First-principles data

- VTiO4 (space group I-4m2), -3% (110) biaxial strain, out-of-plane dimension fixed: GGA-PBE (remark: doubtful) energy difference ΔE with respect to the unstrained lattice 25.48 meV atom⁻¹
- Cd8Se3Te5 (space group Pm), [010] axis strained uniaxially by -2.4%: HSE03 calculated Eg 0.85 eV
- Ge3C (space group P-3m1): PET-MAD-S 1.6 (machine-learned potential) isotropic shear modulus μ (Hill approximation) 56.70 GPa, VRH Young's modulus 142.8 GPa, elastic constant C11 173.0 GPa, elastic constant C12 53.64 GPa, elastic constant C13 51.58 GPa, elastic constant C33 239.2 GPa
- Ni2PAs (space group C2/m), +2.4% biaxial strain parallel to (100): r²SCAN density of electronic states g(E) within roughly 0.2 eV on either side of the Fermi level 0.441 states/eV per atom
- Cr2NaK3O8 (space group P-3m1): SevenNet-0 (machine-learned potential) average volume per atom 16.8 Å^3/atom; vs observed: volume 15.96 Å³/atom (diffraction)
- YAlGa2N4 (space group I-4), +0.8% uniaxial strain along [001]: GGA-PBEsol reciprocal of the direction-averaged inverse hole effective mass 1.762 m0, energy difference ΔE with respect to the unstrained lattice 0.176 meV atom⁻¹, applied uniaxial stress (σ > 0 for tension) 0.606 GPa
- CaCuV4O12 (space group P-1), -0.75% biaxial strain in the (001) plane: GGA-PBE lattice parameter a 5.385 Å, lattice parameter b 6.957 Å, c lattice constant 7.267 Å, ρ 3.343 g/cm^3, average distance from each atom to its closest neighbor 1.762 Å, shortest O–neighbor distance in the first coordination shell 1.634 Å
- TiSnPb2O6 (space group P4mm), [110] axis strained uniaxially by -1.2%: GGA-PBE average volume per atom 13.9 Å^3/atom
- Sc4Te2Se (space group R-3m), -1% biaxial strain parallel to (0001): GGA-PBEsol density of electronic states g(E) within roughly 0.2 eV on either side of the Fermi level 0.978 states/eV per atom, energy difference ΔE with respect to the unstrained lattice 1.358 meV atom⁻¹, mean in-plane normal stress in the tension-positive convention -0.954 GPa
- SiC (space group Pmm2): GFN1-xTB (tight binding) average volume per atom 11.3 Å^3/atom; vs observed: SiC (R3m): volume 10.34 Å³/atom (diffraction)
- MoW2S3Se3, 2D slab: r²SCAN (remark: doubtful) conduction band minimum below the vacuum level 3.84 eV
- Nb2TaB2 (space group P4/mbm), +4.5% biaxial strain parallel to (001): DFT-LDA density of electronic states g(E) within roughly 0.2 eV on either side of the Fermi level 0.350 states/eV per atom
- Tl4HfSnF12 (space group P-3m1): r²SCAN+rVV10 calculated minimum direct band gap 4.883 eV
- Ti2ThO6 (space group C2/m), uniaxial strain ∥ [001]: +3%, transverse dimensions constant: LAK (remark: doubtful) electron band mass 2.11 m0
- fcc Be: GGA-PBE average volume per atom 7.8 Å^3/atom; vs observed: Be (P63/mmc): volume 8.11 Å³/atom (diffraction)
- Zr12MnCoTe4 (space group P-62m): SevenNet-0 (machine-learned potential) min. optical phonon freq. at Γ (imag. as negative) 43.18 cm⁻¹
- Pb4C3Ge (space group Amm2): DFT-LDA calculated Eg 0.00 eV
- ZrSe2 (space group P63/mmc): DFT-LDA density of electronic states g(E) within roughly 0.2 eV on either side of the Fermi level 0.233 states/eV per atom
- wurtzite InSb: r²SCAN (remark: without LO-TO splitting) highest Γ-point phonon frequency 176 cm⁻¹; vs observed: InSb (zincblende, F-43m): highest zone-centre phonon 179.6 cm⁻¹ (300 K, polarized micro-Raman)
- SnBaO2 (space group P4mm): DFT-LDA formation enthalpy -2.18 eV per atom
- zinc-blende AlP (space group F-43m): DFT-LDA ⟨ε∞⟩ 8.369, mean long-wavelength refractive index 2.893, birefringence (ne − no) 0.000; vs observed: electronic permittivity 7.54, refractive index 3 (zincblende, 300 K)
- Te (space group P4/mmm): DFT-LDA bulk modulus K 60 GPa; vs observed: Te (P3121): bulk modulus 23 GPa (298 K)
- ZrSeTe (space group P-6m2): r²SCAN+rVV10 (remark: doubtful) density of electronic states g(E) within roughly 0.2 eV on either side of the Fermi level 0.284 states/eV per atom
- Zn2HgCd3S6 (space group Cm), uniaxial strain ∥ [100]: +2.4%, transverse dimensions constant: SCAN calculated Eg 1.16 eV
- Hg2PBr (space group R3m), +1.5% biaxial strain in the (0001) plane: DFT-LDA average volume per atom 28.2 Å^3/atom
- CsLaNb2O7 (space group P4/mmm), +2% uniaxial strain along [100], other dimensions held: RPBE (remark: doubtful) reciprocal of the direction-averaged inverse hole effective mass 1.633 m0
- Cr2Ca2O5 (space group Pbam), +2% biaxial strain parallel to (001): r²SCAN+rVV10 (remark: not the ground state) magnetic moment per atom 0.67 μ_B/atom
- Zn2GeSiN4 (space group Pc), +0.75% biaxial strain parallel to (001): PBE+D3 electron band mass 0.26 m0
- NbTaN2 (space group Imm2): SevenNet-0+D3(BJ) (machine-learned potential) (remark: without LO-TO splitting) highest Γ-point phonon frequency 563 cm⁻¹
- OsVTa2 (space group Fm-3m): GGA-PBE lattice parameter a 6.332 Å, ρ 15.78 g/cm^3, average distance from each atom to its closest neighbor 2.742 Å
- Ga5As2Sb3 (space group R3m), -2% biaxial strain parallel to (0001): SevenNet-l3i5+D3(BJ) (machine-learned potential) energy difference ΔE with respect to the unstrained lattice 6.961 meV atom⁻¹, mean in-plane normal stress in the tension-positive convention -2.228 GPa
- CrHfNO (space group R3m): LAK density of electronic states g(E) within roughly 0.2 eV on either side of the Fermi level 0.351 states/eV per atom, ⟨vF⟩ 3.045 10⁵ m/s, electron spin polarization in an energy window around EF -98.22 %, largest atomic spin magnetic moment 1.390 μ_B